crystal; symmetry; system; functional; remark; result; experiment
PtS; P4_2/mmc, tetragonal; -; r²SCAN; -; "lattice constant a 3.496 Å; lattice constant c 6.112 Å; density 10.10 g/cm³; mean distance to the nearest neighbour 2.322 Å; shortest distance from Pt to its first shell of neighbours 2.322 Å; longest distance from Pt to its first shell of neighbours 2.322 Å"; a = 3.47, c = 6.1 Å (cooperite), density 10.25 g/cm³
K2SeS; P6_3mc, hexagonal; +1.5% biaxial strain in the (0001) plane; MACE-MPA-0 (machine-learned potential); -; volume 34.6 Å³/atom; -
LiSr2NSe; P4/mmm, tetragonal; -; MN12-SX; -; theoretical band gap 1.08 eV; -
HfMo4Se10; P-3m1; -; TASK; -; theoretical band gap 0.00 eV; -
InGa3Al2P6; P3m1, trigonal; -; PBEsol; doubtful; mean electron mass 0.34 m_e; -
MgO; Fm-3m; +1.2% biaxial strain in the (110) plane; PBEsol; -; volume 9.5 Å³/atom; unstrained MgO (Fm-3m): volume 9.33 Å³/atom (diffraction)
GeSi2; I-4m2, tetragonal; -2% biaxial strain in the (001) plane; Tersoff (force field); -; "energy relative to the unstrained cell 7.952 meV/atom; mean in-plane stress, positive in tension -3.093 GPa"; -
pyrite-type SiN2; -; +1% uniaxial strain along [111]; PBEsol; -; volume 7.4 Å³/atom; -
Ba2CoGa; R3m, rhombohedral; +1% uniaxial strain along [11-20], other dimensions held; PBEsol; -; lowest optical phonon at the zone centre (negative if imaginary) 35.33 cm⁻¹; -
Bi2SSe2; R-3m, rhombohedral; -; optB86b-vdW; without LO-TO splitting; top optical phonon 215 cm-1; -
CaAuLi; Imm2, orthorhombic; at 6 GPa; PBEsol; -; lowest optical phonon at the zone centre (negative if imaginary) 57.42 cm⁻¹; -
wurtzite BeO; -; -; HSE06; -; theoretical band gap 9.53 eV; band gap 10.6 eV
FePSe; Pmn2_1, orthorhombic; -; HSE06; -; net moment 0.30 μB/atom; -
InBiO4; Cmmm, orthorhombic; +1.5% biaxial strain in the (001) plane; r²SCAN; without LO-TO splitting; top optical phonon 657 cm-1; -
VMnIrNi; Pmmm, orthorhombic; -; PBEsol; doubtful; "Poisson's ratio (Hill average) 0.245; longitudinal speed of sound in a polycrystal 5.968 km/s; transverse speed of sound in a polycrystal 3.468 km/s; elastic Debye temperature 500.3 K"; -
WMo3C4; P-6m2, hexagonal; -; r²SCAN; -; "lattice constant a 5.822 Å; lattice constant c 2.823 Å; density 10.41 g/cm³; mean distance to the nearest neighbour 2.190 Å"; -
Ga3AlSbP3; Pm, monoclinic; -; MS-PBEl; -; hole mass (harmonic mean over directions) 0.197 m_e; -
Sr2HfS4; I4/mmm, tetragonal; -; HSE06; -; theoretical band gap 1.35 eV; -
Ga5N2P3; R3m, rhombohedral; -; N12-SX; -; theoretical band gap 0.00 eV; -
Zr2FePd; P4/mmm, tetragonal; -; HSEsol; -; theoretical band gap 0.00 eV; -
B5PAs2Sb2; Imm2; -; PBEsol; -; "transverse speed of sound in a polycrystal 4.532 km/s; elastic Debye temperature 605.4 K"; -
Cs2KMoBrF5; I4mm, tetragonal; +3% biaxial strain in the (001) plane, other dimensions held; r2SCAN+D3(BJ)-ATM; -; "largest spin moment on one atom 1.956 μB; energy relative to the unstrained cell 7.455 meV/atom; mean in-plane stress, positive in tension 1.540 GPa"; -
LuInOSe2; P4/nmm, tetragonal; -; PBEsol; -; bulk modulus 80 GPa; -
Na6O2S; P-31m, trigonal; -; PBEsol; doubtful; "mean electronic relative permittivity 3.670; long-wavelength refractive index (mean over directions) 1.916"; -